Simulation summary

| compound | symmetry | case | functional | remark | result | experiment |
|---|---|---|---|---|---|---|
| iron trigallide (FeGa$_3$) | #136 | +2% biaxial strain in the (001) plane | PET-OMAD-S+D3(BJ) (machine-learned potential) | - | volume 15.2 Å³ per atom | unstrained FeGa3 (P42/mnm): volume 16.12 Å³/atom (diffraction) |
| Al6 Nb1 Ta1 | #12 | - | PBEsol | - | volume 15.6 Å³ per atom | - |
| Hf1 Si4 Ti3 | #47 | +4.5% biaxial strain in the (001) plane | LDA | - | density of states within about 0.2 eV of the Fermi level 0.626 states/eV per atom | - |
| Ga2PAs | F-43m | - | revPBE+D3 | - | calculated band gap 0.94 eV | Ga2PAs (alloy, F-43m): band gap 2.0 eV (300 K) |
| Be1 Mn1 V1 | #40 | +1.5% biaxial strain in the (001) plane | CHGNet 0.3.0 (machine-learned potential) | - | volume 10.8 Å³ per atom | - |
| Si1 Sn2 | #74 | -0.5% uniaxial strain along [010] | GFN1-xTB (tight binding) | - | volume 29.2 Å³ per atom | - |
| Al2 Hf1 O6 Sr1 | #123 | - | PBEsol | without LO-TO splitting | top optical phonon 863 cm⁻¹ | - |
| Ag3 Sb1 | #25 | +2% uniaxial strain along [001] | PBEsol+SOC | - | density of states within about 0.2 eV of the Fermi level 0.295 states/eV per atom; mean Fermi velocity 8.882 10⁵ m/s | - |